DFT results

hybrid DFT (HSE06) predicts that InTa(PO4)2 (C2/m) has a calculated band gap of 3.60 eV.
hybrid DFT (HSE06) predicts that ZrSe2 (zirconium(IV) selenide) (I4/m) has a calculated band gap of 1.27 eV. In experiments on ZrSe2 (1T, P-3m1), the band gap is 1.2 eV.
r2SCAN+rVV10 predicts that AlPoCl (Pnnm) has a calculated band gap of 2.73 eV.
hybrid DFT (HSE06) gives Cu2MnCr3S8 (Pmna) a calculated band gap of 0.00 eV.
r2SCAN+rVV10 gives K7O2I2Cl (I4/mmm) a calculated band gap of 1.59 eV.
hybrid DFT (HSE06) predicts that Li5IrO6 (C2/m) has a calculated band gap of 0.31 eV.
hybrid DFT (HSE06) gives C14H16N2O2 (P21) a calculated band gap of 4.22 eV.
r2SCAN+rVV10 predicts that C16H24Br4N2Zn (P1) has a calculated band gap of 3.33 eV.
hybrid DFT (HSE06) gives RaNiCm2O5 (Immm) a calculated band gap of 3.73 eV.
r2SCAN+U gives Mn5In3O12 (P1) a calculated band gap of 0.00 eV.
DFT (r2SCAN) predicts that Y4MnSn8 (Pmm2) has a calculated band gap of 0.00 eV.
hybrid DFT (HSE06) predicts that K2NiPt3O6 (R-3m) has a calculated band gap of 0.00 eV.
DFT (r2SCAN) predicts that InAl2N3 (Cc) has a calculated band gap of 2.49 eV.
DFT (r2SCAN) gives Ca3CoGa3 (C2/m) a calculated band gap of 0.00 eV.
DFT (r2SCAN) gives Ba4CePu3O12 (Im-3m) a calculated band gap of 0.56 eV.
hybrid DFT (HSE06) gives RbLiThTe3 (Cmcm) a calculated band gap of 2.24 eV.
hybrid DFT (HSE06) gives CrGeSbO6 (P42nm) a calculated band gap of 3.76 eV.
hybrid DFT (HSE06) predicts that RaTi(BO3)2 (R-3m) has a calculated band gap of 3.88 eV.
hybrid DFT (HSE06) gives Ag5O2(PO4)2 (P-1) a calculated band gap of 1.46 eV.
hybrid DFT (HSE06) gives Ba2Au2BiSb (P-6m2) a calculated band gap of 0.00 eV.
hybrid DFT (HSE06) gives Fr2PtH6 (Fm-3m) a calculated band gap of 4.87 eV.
hybrid DFT (HSE06) predicts that EuAgP (P63/mmc) has a calculated band gap of 0.00 eV.
DFT (r2SCAN) predicts that LaScAl4 (R-3m) has a calculated band gap of 0.00 eV.
hybrid DFT (HSE06) predicts that V(SeO3)2 (P21/c) has a calculated band gap of 2.33 eV.